First-principles data

DFT (r2SCAN) gives Cs2BaMg2S4 (C2/m) (remark: without LO-TO splitting) a highest phonon wavenumber at q = 0 (without LO–TO splitting) of 387 1/cm.
DFT (r2SCAN) gives cinnabar CdTe ((10-10) in-plane biaxial strain of -1.2%) (remark: without LO-TO splitting) a highest phonon wavenumber at q = 0 (without LO–TO splitting) of 167 1/cm. In experiments on unstrained CdTe (F-43m), the highest zone-centre phonon is 141 cm⁻¹ (Raman scattering).
PET-OMAD-S (machine-learned potential) predicts that TaZnAl2 (P4/mmm) (remark: without LO-TO splitting) has a highest phonon wavenumber at q = 0 (without LO–TO splitting) of 333 1/cm.
rev-vdW-DF2 predicts that 2H-WS2 ((0001) in-plane biaxial strain of +2%) (remark: without LO-TO splitting) has a highest phonon wavenumber at q = 0 (without LO–TO splitting) of 421 1/cm. In experiments on WS2 (P63/mmc), the highest zone-centre phonon is 438 cm⁻¹ (at 300 K, by infrared reflectance, on a pressed pellet).
DFT (r2SCAN) predicts that ordered Ba0.5Sr0.5MoO4 (Pm) ((100) in-plane biaxial strain of -0.8%) (remark: without LO-TO splitting) has a highest phonon wavenumber at q = 0 (without LO–TO splitting) of 925 1/cm. As measured, unstrained Ba0.5Sr0.5MoO4 (alloy, I41/a) has a highest zone-centre phonon of 892 cm⁻¹ (FT-Raman).
PET-MAD-S 1.6 (machine-learned potential) predicts that Sr2Zn2Al (Immm) (remark: without LO-TO splitting) has a highest phonon wavenumber at q = 0 (without LO–TO splitting) of 273 1/cm.
DFT-PBEsol predicts that SrYO4 (Cm) (remark: doubtful: a missing or small moment may come from starting with too little spin, or none; without LO-TO splitting) has a highest phonon wavenumber at q = 0 (without LO–TO splitting) of 1035 1/cm.
DFT-PBEsol gives SiC (P3m1) ((11-20) in-plane biaxial strain of +3%) (remark: without LO-TO splitting) a highest phonon wavenumber at q = 0 (without LO–TO splitting) of 859 1/cm. As measured, unstrained SiC (3-layer polytype, F-43m) has a highest zone-centre phonon of 795 cm⁻¹ (Raman).
rigid-ion Morse (force field) gives SnSi3O8 (Pmmm) (remark: without LO-TO splitting) a highest phonon wavenumber at q = 0 (without LO–TO splitting) of 1012 1/cm.
DFT-PBEsol predicts that Ti2RuAl5 (Cmmm) (remark: without LO-TO splitting) has a highest phonon wavenumber at q = 0 (without LO–TO splitting) of 373 1/cm.
DFT-PBEsol gives SrSc2SnO6 (R3) (at 4 GPa) (remark: without LO-TO splitting) a highest phonon wavenumber at q = 0 (without LO–TO splitting) of 691 1/cm.
hybrid DFT (HSE06) gives BaLa (P-3m1) (remark: without LO-TO splitting) a highest phonon wavenumber at q = 0 (without LO–TO splitting) of 103 1/cm.